Task: estimate the r2SCAN result for Zr₂Al₂TeSe (P4mm, no. 99) ((110) biaxial strain, ε = +1%).
Answer: reflectance at 589 nm 57.76 %, refractive index at 589 nm 2.658, extinction coefficient at 589 nm 3.434, refractive index at 193 nm 1.530 and extinction coefficient at 193 nm 2.322

Task: estimate the PBEsol result for AlZr₂O (P6₃/mmc, no. 194).
Answer: density of states within about 0.2 eV of the Fermi level 0.652 states/eV per atom, shear modulus (Hill average) 78.66 GPa, Young's modulus (Hill average) 200.7 GPa, elastic constant C11 235.2 GPa, elastic constant C12 76.34 GPa and elastic constant C13 122.7 GPa

Task: estimate the PBEsol result for B4P3Bi (I-42m).
Answer: volume 13 Å³ per atom

Task: estimate the r2SCAN result for InTi₄As₃ (P6₃/mmc, no. 194) ((11-20) biaxial strain, ε = +2%).
Answer: strain normal to the (11-20) plane -1.703 %

Q: What does AK13 give for Sc₄N₂Te₃ (Pnma, no. 62)?
A: The theoretical band gap is 1.7 eV.

Task: estimate the LDA result for SiS (Cmc2₁, no. 36) (+0.75% axial strain in the [100] direction).
Answer: energy relative to the unstrained cell 0.605 meV/atom and uniaxial stress, positive in tension 1.252 GPa

Task: estimate the BEEF-vdW result for TiOBr (Pmmn, no. 59).
Answer: volume 20 Å³ per atom
In experiments on TiOBr (Pmmn), the volume is 18.77 Å³/atom (diffraction).

Task: estimate the PBEsol result for Ti2IrAl5 (C2/m).
Answer: density of states within about 0.2 eV of the Fermi level 0.536 states/eV per atom, shear modulus (Hill average) 67.21 GPa, Young's modulus (Hill average) 173.2 GPa, Poisson's ratio (Hill average) 0.288, longitudinal speed of sound in a polycrystal 6.253 km/s and transverse speed of sound in a polycrystal 3.410 km/s

Q: What does rMS-RPBEl give for Mg4SnSiO8 (P3m1)?
A: The volume is 12 Å³ per atom.

Task: estimate the LDA result for Sc₂Si₄O₁₁ (P-1, no. 2) (remark: doubtful).
Answer: hole mass (harmonic mean over directions) 5.491 m_e

Q: What does PBEsol give for GaTi₂C (R3m, no. 160) (-1% axial strain in the [1-100] direction)?
A: The volume is 13 Å³ per atom.

Task: estimate the MACE-MPA-0 (machine-learned potential) result for AgAl2S4 (P-42m).
Answer: elastic constant C44 18.06 GPa and Poisson's ratio (Hill average) 0.321

Q: What does r2SCAN give for AlLuC (Cmcm, no. 63) (lattice fixed to that of YAlC)?
A: The density of states within about 0.2 eV of the Fermi level is 0.112 states/eV per atom.

Q: What does rMS-RPBEl give for GaFeMn₆O₂ (Fm-3m, no. 225) (lattice fixed to that of Mn₆FeGaN₂)?
A: The net moment is 1.8 μB per atom.

Task: estimate the r2SCAN result for AuKCl₄ (P2₁/c, no. 14) (+1.6% axial strain in the [010] direction).
Answer: mean electron mass 0.95 electron masses

Q: What does N12 give for C8H18N4O6 (P21/c) (at 0.5 GPa)?
A: The hole mass (harmonic mean over directions) is 6.535 m_e.

Task: estimate the r2SCAN+D3(BJ) result for Sr₂NCl (Fd-3m, no. 227).
Answer: theoretical band gap 1.7 eV

Q: What does SevenNet-l3i5 (machine-learned potential) give for NpLi₃S₄ (Fmmm, no. 69)?
A: The shear modulus (Hill average) is 27.06 GPa, the Young's modulus (Hill average) is 67.38 GPa, the Poisson's ratio (Hill average) is 0.245, the longitudinal speed of sound in a polycrystal is 4.286 km/s, the transverse speed of sound in a polycrystal is 2.490 km/s and the elastic Debye temperature is 311.8 K.

Task: estimate the PBEsol result for CuLaGe (P-6m2, no. 187) ((0001) biaxial strain, ε = +0.75%).
Answer: density of states within about 0.2 eV of the Fermi level 0.629 states/eV per atom, mean Fermi velocity 2.813 10⁵ m/s, energy relative to the unstrained cell 1.188 meV/atom and mean in-plane stress, positive in tension 1.371 GPa

Q: What does PBEsol give for Pd₂Co₆SiGe₃ (P3m1, no. 156)?
A: The density of states within about 0.4 eV of the Fermi level is 0.979 states/eV per atom, the spin polarisation near the Fermi level is -15.51 % and the largest spin moment on one atom is 0.389 μB.

Task: estimate the PBEsol result for Mn3AsCl2Br (Pm) (-0.5% biaxial strain in the (010) plane).
Answer: longest distance from As to its first shell of neighbours 2.463 Å

Task: estimate the r2SCAN result for Ba₂AsBr (R-3m, no. 166).
Answer: elastic constant C33 36.16 GPa, elastic constant C44 17.27 GPa, Poisson's ratio (Hill average) 0.257, longitudinal speed of sound in a polycrystal 3.249 km/s, transverse speed of sound in a polycrystal 1.859 km/s and elastic Debye temperature 181.4 K

Task: estimate the EAM (force field) result for CoFe₆ (R-3m, no. 166) (P = 1.5 GPa).
Answer: volume 12 Å³ per atom

Task: estimate the PBEsol result for Hg₂Zn₂SSe₃ (P-42₁m, no. 113) (remark: doubtful: the gap is so narrow that the bands may be crossed or inverted).
Answer: theoretical band gap 0.0 eV

Q: What does PBEsol give for GaNaCl₃Br (Cm, no. 8) (44% unlike-species pairs, Cm ordering)?
A: The energy relative to the P1 order is -1.015 meV/atom.

Q: What does LDA give for rock-salt YN (Fm-3m) (+3.38% shear strain between [001] and [110])?
A: The energy relative to the unstrained cell is 6.407 meV/atom and the shear stress is 4.386 GPa.

Q: What does r2SCAN give for PdCs₂O₂ (Immm, no. 71)?
A: The mean electron mass is 1.25 electron masses.

Q: What does r2SCAN give for In₂B₂PAs₃ (Cm, no. 8) ((010) plane strained biaxially by +1.5%, remaining dimensions unchanged) (remark: doubtful: the gap is so narrow that the bands may be crossed or inverted)?
A: The theoretical smallest direct gap is 0.034 eV.

Q: What does PBEsol give for HgPb₃Te₄ (P4/mmm, no. 123)?
A: The volume is 32 Å³ per atom.

Q: What does r2SCAN give for AlY₄LaO₉ (Cm, no. 8)?
A: The volume is 14 Å³ per atom.

Q: What does HSE06 give for Zn₂SiO₄-II?
A: The volume is 11 Å³ per atom.
As measured, Zn2SiO4 (R-3) has a volume of 12.52 Å³/atom (diffraction).

Task: estimate the PBEsol+DMFT result for TiZr₃O₈ (P-43m, no. 215) (P = 7.5 GPa).
Answer: largest lasting moment of a d shell in the paramagnet 0.037 μB and largest instantaneous moment of a d shell 1.183 μB